Computed values

MACE-MPA-0 (machine-learned potential) run on SrCaPt2Ge2Si4 (space group Amm2) finished: Voigt–Reuss–Hill shear modulus = 33.85 GPa, Hill-averaged Young's modulus = 90.54 GPa, highest Γ-point phonon frequency of the simulation cell = 363.2 cm^-1, mixing enthalpy with respect to I4mm CaPtGeSi2 and I4mm SrPtGeSi2 = 1.720 meV/atom, ν_VRH = 0.337, longitudinal acoustic velocity (polycrystalline average) = 4.525 km s⁻¹
SevenNet-0 (machine-learned potential) run on Sc3C2 (space group R-3m) finished: mean atomic volume = 16.3 A^3/atom
r2SCAN+SOC run on Ba2Rh2Zn (space group #166), -1.6% biaxial strain in the (0001) plane finished: calculated band gap Eg = 0.00 eV
DFT-PBEsol run on RbHg2InSe4 (space group #23) finished: calculated band gap Eg = 1.36 eV
PET-OMAD-S (machine-learned potential) run on CsScSe2 (space group #166) (remark: without LO-TO splitting) finished: highest phonon wavenumber at q = 0 (without LO–TO splitting) = 269 cm^-1
hybrid DFT (HSE06) run on HgRhNiIn (space group F-43m), on the lattice of MgRhNiIn finished: softest optical mode frequency at q = 0 (negative if unstable) = 154.9 cm^-1
optB88-vdW run on CsMgI3 (space group P63/mmc) finished: calculated minimum vertical band gap = 3.264 eV [observed: band gap = 4.8 eV (CsNiCl3 type, approximate value)]
DFT (r2SCAN) run on InGa6As4Sb3 (space group #8) finished: cell length a = 13.93 Å, b-axis length = 4.190 Å, lattice parameter c = 12.55 Å, D_calc = 5.458 g cm⁻³, average nearest-neighbor distance ⟨dNN⟩ = 2.512 Å, conventional unit cell angle β = 95.56 degrees
DFT (r2SCAN) run on InSbF6 (space group #12), +1.5% shear strain between [100] and [010] (remark: doubtful: the cells may differ in a second way, such as a distortion that only some of them made, so their differences needn't come from the stated change) finished: ΔE vs. the undeformed cell = -0.450 meV/atom
r2SCAN+D4 run on CsAuZnTe2 (space group Cmme) finished: orientationally averaged effective hole mass (harmonic average) = 0.548 m0
MACE-MPA-0 (machine-learned potential) run on Hf2NbC3 (space group P-3m1) finished: Voigt–Reuss–Hill shear modulus = 195.4 GPa, Hill-averaged Young's modulus = 480.3 GPa, elastic tensor component C11 = 543.6 GPa, elastic tensor component C12 = 157.7 GPa, elastic tensor component C13 = 176.0 GPa, elastic tensor component C33 = 551.6 GPa
DFT-PBEsol run on MgLaNO (space group #123) finished: formation enthalpy = -1.83 eV/atom
hybrid DFT (HSE06) run on CsInCl3 (space group #225) finished: calculated minimum vertical band gap = 2.594 eV [observed: CsInCl3 (charge-ordered distorted double perovskite, I4/m): optical gap = 3.0 eV (300 K, optical absorbance)]
rev-vdW-DF2 run on PbCdSe2 (space group #160) (remark: doubtful) finished: average electron effective mass = 0.21 m0
DFT (r2SCAN) run on BeCdZnS3 (space group #8) finished: softest optical mode frequency at q = 0 (negative if unstable) = 70.42 cm^-1, average high-frequency dielectric constant = 5.362, mean long-wavelength refractive index = 2.316
evGW0@r2SCAN run on InGa3NP2As (space group Pmm2), +1.5% biaxial strain in the (001) plane finished: calculated band gap Eg = 0.74 eV
rev-vdW-DF2 run on MoPt2-type VPt2, -1.5% biaxial strain in the (010) plane finished: mean density of states in a window of roughly ±0.2 eV centred on EF = 0.666 states/eV per atom, Fermi-surface average of vF = 4.885 10⁵ m/s, ΔE vs. the undeformed cell = 7.241 meV/atom, avg. in-plane stress (+ = tension) = -5.520 GPa
DFT-PBEsol run on Au2ZnSiTe4 (space group #121) finished: formation enthalpy = -0.06 eV/atom
SG4 run on Hf2TaInC (space group #123) finished: mean atomic volume = 17.2 A^3/atom
PET-OMat-S (machine-learned potential) run on ZrPtGe (space group #187) finished: mean atomic volume = 17.5 A^3/atom [observed: ZrPtGe (Pnma): volume = 16.91 Å³/atom (295 K, diffraction)]
hybrid DFT (HSE06) run on La2NiCuGe2 (space group #187) finished: calculated band gap Eg = 0.00 eV
DD-r2SCANH+SOC run on CaSn3O4 (space group #190) finished: calculated minimum vertical band gap = 2.592 eV
DFT (LDA) run on CdAl2Te4 (space group #125) (remark: doubtful: it includes the strain energy of another functional's geometry) finished: formation enthalpy = -0.20 eV/atom
hybrid DFT (HSE06) run on Zr3Te (space group #221), on the lattice of Ti3Te finished: mean density of states in a window of roughly ±0.2 eV centred on EF = 0.863 states/eV per atom